First-principles data

| compound | symmetry | system | experiment | method | remark | result |
|---|---|---|---|---|---|---|
| La-Pt-Al compound LaPt$_3$Al$_2$ | P6/mmm | - | - | rMS-RPBEl | - | volume per atom 18.1 A^3/atom |
| Mg-Y-Lu compound Mg$_2$Y$_3$Lu | P4/mmm | - | - | MACE-MPA-0 (machine-learned potential) | - | E$_f$ -0.05 eV per atom |
| Nb-Mn compound Nb$_2$Mn | I4/mcm | - | - | HSE06 | - | net magnetic moment μ 0.55 Bohr magnetons per atom |
| Mg$_2$Zn$_3$S$_4$Te | R3m | (0001) plane strained biaxially by +1.5% | - | r2SCAN | without LO-TO splitting | top zone-centre optical mode 396 cm-1 |
| LiAlS2 | P-4m2 | - | - | PBEsol | doubtful | average electron effective mass 0.48 m_e |
| BAl2PAs2 | Immm | - | - | vdW-DF3-opt2 | - | volume per atom 16.1 A^3/atom |
| Hf4ZrTiN4 | P2/m | - | - | r2SCAN | - | Zr–neighbour distance averaged over the 6 closest atoms 2.263 Å; Ti–neighbour distance averaged over the 6 closest atoms 2.209 Å |
| Cs$_2$Rb$_2$K$_3$NaS$_4$ | Fmm2 | - | - | TASK | - | average electron effective mass 0.42 m_e |
| BaSrTe2O8 | R-3 | - | - | r2SCAN+D3(BJ) | - | frequency of the lowest Γ-point optical mode (negative values denote imaginary frequencies) 19.52 cm-1; ⟨ε$_∞$⟩ 3.139; mean long-wavelength refractive index 1.772; optical birefringence (extraordinary minus ordinary) -0.051 |
| InGaZnO4 | Imma | - | InGaZnO4 (phase not stated): band gap = 3.4 eV | HSE06 | - | computed band-gap energy 3.39 eV |
| Ti$_2$Pt$_2$Au$_2$InAl | P$\bar{4}$m2 | - | - | MACE-MPA-0 (machine-learned potential) | without LO-TO splitting | top zone-centre optical mode 264 cm-1 |
| PbZn$_3$S$_2$Se$_2$ | Pm | - | - | PBEsol | - | ε(0) 12.1 |
| 1T-TiTe2 | P-3m1 | +4.5% shear strain between [1-100] and [0001] | - | optB86b-vdW | - | density of states within about 0.2 eV of the Fermi energy 0.500 states/eV per atom; Fermi velocity averaged over the Fermi surface 4.116 10⁵ m/s; E(ε) − E(0) 3.107 meV atom⁻¹; τ 0.775 GPa |
| B2 FeAl | - | - | ordered moment = 0 μB (for Fe) | mTASK | - | density of states within about 0.2 eV of the Fermi energy 1.197 states/eV per atom; Fermi velocity averaged over the Fermi surface 3.171 10⁵ m/s; DOS spin polarization near E$_F$ -80.80 %; maximum local spin moment 2.353 μ_B |
| Ti-Ni compound TiNi$_3$ | Pm$\bar{3}$m | lattice parameters set to TiRh$_3$ values | - | r2SCAN | - | average nearest-neighbor distance 2.702 Å; average distance from the Ni site to its 12 nearest neighbors 2.702 Å |
| Sc5Ni3 | P4/mmm | - | - | PET-OMat-S (machine-learned potential) | - | bulk modulus 73 GPa |